DFT results

Crystal & Symmetry & Case & Functional & Remark & Result & experiment \\
\hline
monoclinic copper cobalt aluminum oxide CuCo2AlO4 & C2/m, No. 12 & (001) biaxial strain, ε = -1% & PET-OMat-S (machine-learned potential) & - & energy relative to the unstrained structure 2.309 meV/atom; average in-plane normal stress (+ tensile, − compressive) -3.615 GPa & - \\
orthorhombic MgSiN2 & Pna21 & +0.8% biaxial strain in the (001) plane & PET-OMat-S (machine-learned potential) & - & energy relative to the unstrained structure 1.659 meV/atom; average in-plane normal stress (+ tensile, − compressive) 3.026 GPa & - \\
tetragonal Pd2Co3 intermetallic & I4/mmm, No. 139 & - & DFT (PBE) & doubtful & near-Fermi-level density of states (DOS, window half-width ≈ 0.2 eV) 1.159 states/eV per atom & - \\
hexagonal Sn & P63/mmc, No. 194 & - & GFN1-xTB (tight binding) & - & average volume per atom 34.5 Å³/atom & Sn (I41/amd): volume = 27.06 Å³/atom (298 K, diffraction) \\
cubic perovskite PbSnO3 & - & under 4 GPa pressure & DFT (PBE) & - & average volume per atom 13.6 Å³/atom & PbSnO3 (Fd-3m) at ambient pressure: volume = 15.39 Å³/atom (diffraction) \\
trigonal Sr3SiS & P3m1, No. 156 & under 2 GPa pressure & PBE+SOC & - & average volume per atom 31.6 Å³/atom & - \\
rhombohedral Bi3SbS3Te3 & R3m, No. 160 & uniaxial [1-100] strain of +2% & PBE+D3(BJ) & - & lattice parameter a 4.218 Å; unit-cell edge length c 56.98 Å; crystal density 7.058 g/cm³; avg. NN distance r_NN 2.900 Å; shortest bond length from Bi to its first coordination sphere 2.750 Å; maximum first-shell Bi–neighbour separation r_max 3.220 Å & - \\
rhombohedral Li16Nb2N8O & R-3, No. 148 & (11-20) biaxial strain, ε = -0.75% & DFT (PBE) & - & average volume per atom 9.6 Å³/atom & - \\
orthorhombic Ga3Al3P5As & Pmm2, No. 25 & uniaxial [100] strain of +0.5% & DFT (PBE) & doubtful & effective mass of electrons 0.18 m0 & - \\
tetragonal barium zirconium manganese oxide Ba4Zr3MnO12 & P4/mmm, No. 123 & - & PBE+U & - & average volume per atom 14.6 Å³/atom & - \\
rhombohedral gadolinium yttrium antimonide GdYSb2 & R-3m, No. 166 & - & PBEsol+U & - & calculated bandgap energy 0.00 eV & - \\
cubic CuAl intermetallic & Pm-3m, No. 221 & in the unit cell of NiAl & EAM (force field) & without LO-TO splitting & top zone-centre optical mode 271 cm-1 & - \\
monoclinic zinc hafnium oxide ZnHfO3 & Cm, No. 8 & - & r2SCAN meta-GGA & - & calculated direct band gap 3.614 eV & - \\
HgSiNP & P3m1 & - & MACE-MPA-0 (machine-learned potential) & - & second-order elastic constant C44 22.49 GPa; isotropic Poisson ratio (VRH) 0.370; polycrystalline longitudinal sound velocity 4.561 km/s; aggregate shear-wave velocity V_S 2.070 km/s; elastic-constant Debye temperature T_D 266.0 K & - \\
cubic NiW2 intermetallic & Fm-3m, No. 225 & - & RPBE & - & calculated bandgap energy 0.00 eV & - \\
monoclinic cobalt nickel silicide Co3NiSi8 & C2/m, No. 12 & (001) biaxial strain, ε = +0.5% & GFN1-xTB (tight binding) & - & average volume per atom 13.9 Å³/atom & - \\